Formula	Space group	Case	lab value	Method	Mean atomic volume [Å³ per atom]
TiSi2O6	C2	-0.8% biaxial strain in the (001) plane	-	PET-MAD-S 1.6 (machine-learned potential)	14.2
ZrTiS3Se	P3m1	-1% uniaxial strain along [11-20]	-	rev-vdW-DF2	21.1
monoclinic BaBiO3	C2/m	-1.2% biaxial strain in the (010) plane	unstrained BaBiO3 (C2/m): volume = 16.35 Å³/atom (diffraction)	r2SCAN	16.4
LiRuP	P-62m	-	-	PBE	12.8
PbSnSTe	R3m	at 1 GPa	-	LDA	26.8
TiNbC	R3m	-	-	r2SCAN	13.7
MgLiSn	F-43m	-	-	r2SCAN	21.8
K2TaNbO6	P4mm	-	-	r2SCAN	12.9
pyrite-type PdSb2	-	-	volume = 22.45 Å³/atom (diffraction)	r2SCAN	23.1
TaNb7N8	Pmm2	+1.5% uniaxial strain along [010]	-	PBEsol	10.5
CuI2	P4/mmm	-	-	GFN1-xTB (tight binding)	37.2
ScZnTlC2	P-4m2	at 10 GPa	-	LDA	14.3
TiSnSi2O8	P3	at 4.5 GPa	-	PBEsol	16.9
Fe2CoNi	Fm-3m	-	-	PBEsol	11.1
TaNbSe5	Pmn21	-	-	PBE	36.6
Cd5STe4	R3m	-0.8% uniaxial strain along [11-20]	-	Stillinger-Weber (force field)	31.9
BaPdZnAs2	C2/m	-	-	PBE	22.7
CdZn3Se2Te2	Pm	at 1.5 GPa	-	r²SCAN+D4	26.0
orthorhombic MgGeN2	Pna21	+2% biaxial strain in the (100) plane	-	optB88-vdW	12.5
LiF	I4/mmm	-	LiF (Fm-3m): volume = 8.17 Å³/atom (diffraction)	LDA	9.4
MnTi2O4	Fd-3m	+0.5% uniaxial strain along [110]	-	CHGNet 0.3.0 (machine-learned potential)	11.5
YInN2	Imm2	-	-	SevenNet-0 (machine-learned potential)	14.0
KTiPCl	R3m	-	-	PBEsol	21.7
Heusler Co2FeSi	-	-	-	PBE	11.1